Zr2TeSe3, 2D form | PW91 | vacuum work function 5.04 eV
InGaAlP3 (Cm), neutral P vacancy (next to 1 Al, 1 Ga and 2 In), under +1.6% of biaxial strain in the (100) plane (on the ordered crystal's own axes), 36-atom cell | LDA (remark: doubtful) | total magnetization of the cell 0.430 μB | largest local magnetic moment (spin contribution) 0.044 μB
Pd (Fm-3m, No. 225), neutral Pd self-interstitial (Pd(i)), 27-atom cell | r2SCAN (remark: doubtful) | density of states within about 0.4 eV of the Fermi energy 1.449 states/eV per atom
Mg3Sc (111) (Pm-3m, No. 221), 7.8 Å film | revPBE | density of states within about 0.2 eV of the Fermi energy 0.971 states/eV per atom
CdAgZn2 (Fm-3m, No. 225) | vdW-DF2 | density of states within about 0.4 eV of the Fermi energy 0.209 states/eV per atom
Hf4ZrSc3Si4Ge4 (Cm, No. 8) | PBEsol | density of states within about 0.4 eV of the Fermi energy 0.434 states/eV per atom | excess enthalpy over a mechanical mixture of Pmn21 HfZrSiGe and Pmn21 HfScSiGe 0.517 meV per atom
Ni2Cu5 (C2/m), (100) surface, 4.1 Å film | PBEsol | vacuum work function 4.60 eV
V4Zn5 (I4/mmm), In substituting for Zn (8-fold site), 6.67% In | LDA (remark: doubtful: the average over energy may be far from the value at the Fermi level itself, and can even change the other way) | density of states within about 0.4 eV of the Fermi energy 0.631 states/eV per atom
Ga4Al2N5P (P3m1), neutral Al vacancy (next to 1 N), 36-atom cell | r2SCAN | density of states within about 0.4 eV of the Fermi energy 0.051 states/eV per atom
Hf2S3Se (Cm, No. 8) | MACE-MPA-0+D3(BJ) (machine-learned potential) | incompressibility 41 GPa
2H-WSSe (P63mc), sheet, 2 layers | HSE06 (remark: doubtful) | valence band maximum below the vacuum level 4.64 eV
AuAg3, (0001) thin film, about 10 Å thick, with Mg for the outermost Ag | PBE (remark: doubtful) | density of states within about 0.2 eV of the Fermi energy 0.306 states/eV per atom
zinc blende GaP (110), 7.8 Å film | HSE06@PBE | electron affinity χ 3.86 eV [measured: electron affinity = 3.74 eV ((110) face, photoemission ionisation energy less the band gap)]
zinc blende ZnO, N incorporated on the O sublattice (NO), 6.25% N | HSE06 | total magnetization of the cell 1 μB
Mg3Zn5O8 (Pm, No. 6), F incorporated on the O sublattice (FO) (site 2 of 8), 1 in 16 | PBEsol | lattice constant a 7.697 Å | cell parameter along the b axis 3.278 Å | unit cell dimension c 7.695 Å | avg. dopant–NN distance (4 neighbors) 2.175 Å | lattice volume change on a per-atom basis 2.031 %
InGa5Se6, 2D form | SevenNet-l3i5 (machine-learned potential) | average in-plane Young's modulus Y2D 44.69 N/m
Re2WO9 (P-3m1, No. 164) | PBEsol | average volume per atom 13.2 Å3/atom
In3GaN3As (11-20) (P3m1, No. 156), 3.6 Å film | HSE06 | valence band maximum below the vacuum level 5.86 eV
CdHgZnTe3 (P1, No. 1) | PBE+D3 | me* 0.03 m_e
CdSnSi2O6 (C2/c) | PBEsol | heat of formation -2.19 eV per atom
In2GaAlO6 (R3, No. 146), Sn incorporated on the Ga sublattice (SnGa), 1 in 4 | PBEsol | substitutional energy 1.69 eV
Si5C4Ge (Cm, No. 8), neutral interstitial H atom (H(i)), 30-atom cell, from the pure elements | PET-OMat-S (machine-learned potential) | E_form 0.91 eV
Hf3ZrC4 (Cmmm, No. 65), neutral C vacancy (VC) (next to 4 Hf and 2 Zr), 32-atom cell | PBEsol | density of states within about 0.4 eV of the Fermi energy 0.179 states/eV per atom
CdZnSSe (P3m1, No. 156), Ga incorporated on the Zn sublattice (GaZn), 1 in 9 | HSE06 (remark: doubtful) | total magnetization of the cell 1 μB